With DFT (r2SCAN), we obtain for ThCeSi4 (space group No. 119) (remark: the magnetic order is undecided) a largest atomic magnetic moment of 0.79 Bohr magnetons, a μ_0M_s of 0.00 T, an absolute DOS spin polarization at EF of 0.00 % and an energetic preference for ferromagnetism over the lowest-lying alternative ordering of -2 meV per magnetic atom.
With r2SCAN+U, we obtain for MgNi8Co3P8O32 (space group No. 1) (remark: the magnetic order is undecided) a largest atomic magnetic moment of 2.61 Bohr magnetons, a μ_0M_s of 0.06 T and an energetic preference for ferromagnetism over the lowest-lying alternative ordering of -5 meV per magnetic atom.
With DFT (r2SCAN), we obtain for MnPd15Se32 (space group P-1) (remark: the magnetic order is undecided) a largest atomic magnetic moment of 4.16 Bohr magnetons, a μ_0M_s of 0.05 T and an energetic preference for ferromagnetism over the lowest-lying alternative ordering of -1 meV per magnetic atom.
With r2SCAN+U, we obtain for Mn5Si3O12 (space group No. 88) (remark: the magnetic order is undecided) a largest atomic magnetic moment of 4.40 Bohr magnetons, a μ_0M_s of 1.29 T and an energetic preference for ferromagnetism over the lowest-lying alternative ordering of 0.0 meV per magnetic atom.
With DFT (r2SCAN), we obtain for Pt3Ni2 (space group No. 2) a largest atomic magnetic moment of 1.05 Bohr magnetons, a μ_0M_s of 0.49 T, an absolute DOS spin polarization at EF of 58 % and an energetic preference for ferromagnetism over the lowest-lying alternative ordering of 33 meV per magnetic atom.
With DFT (r2SCAN), we obtain for Ca2Fe2Ge2N (space group C2/m) a largest atomic magnetic moment of 2.31 Bohr magnetons, a μ_0M_s of 0.00 T, an absolute DOS spin polarization at EF of 0.00 % and an energetic preference for ferromagnetism over the lowest-lying alternative ordering of -158 meV per magnetic atom.
Calculations on Ga3Y5 (space group No. 193) with DFT (r2SCAN) yield a largest atomic magnetic moment of 0.08 Bohr magnetons, a μ_0M_s of 0.05 T and an absolute DOS spin polarization at EF of 0.00 %.
Calculations on Ce4GeTe3 (space group No. 139) with r2SCAN+rVV10 yield a largest atomic magnetic moment of 1.10 Bohr magnetons, a μ_0M_s of 0.01 T, an absolute DOS spin polarization at EF of 4 % and an energetic preference for ferromagnetism over the lowest-lying alternative ordering of -8 meV per magnetic atom.
With DFT (r2SCAN), we obtain for TcGa20Sc11O48 (space group No. 1) a largest atomic magnetic moment of 1.27 Bohr magnetons and a μ_0M_s of 0.03 T.
Calculations on NaFeSnO4 (space group Pnma) with r2SCAN+U yield a largest atomic magnetic moment of 3.97 Bohr magnetons, a μ_0M_s of 0.00 T and an energetic preference for ferromagnetism over the lowest-lying alternative ordering of -2 meV per magnetic atom.
With r2SCAN+U, we obtain for beta-V2Mn2O7 (space group No. 12) a largest atomic magnetic moment of 4.14 Bohr magnetons, a μ_0M_s of 0.83 T and an energetic preference for ferromagnetism over the lowest-lying alternative ordering of 1 meV per magnetic atom. In experiments on V2Mn2O7 (alpha, triclinic, P-1), the ordered moment is 5.19 μB (single crystal, for Mn, 4 K, single-crystal neutron diffraction refinement).
Calculations on PdNi2Te4 (space group No. 227) with DFT (r2SCAN) yield a largest atomic magnetic moment of 0.19 Bohr magnetons, a μ_0M_s of 0.03 T, an absolute DOS spin polarization at EF of 12 % and an energetic preference for ferromagnetism over the lowest-lying alternative ordering of 4 meV per magnetic atom.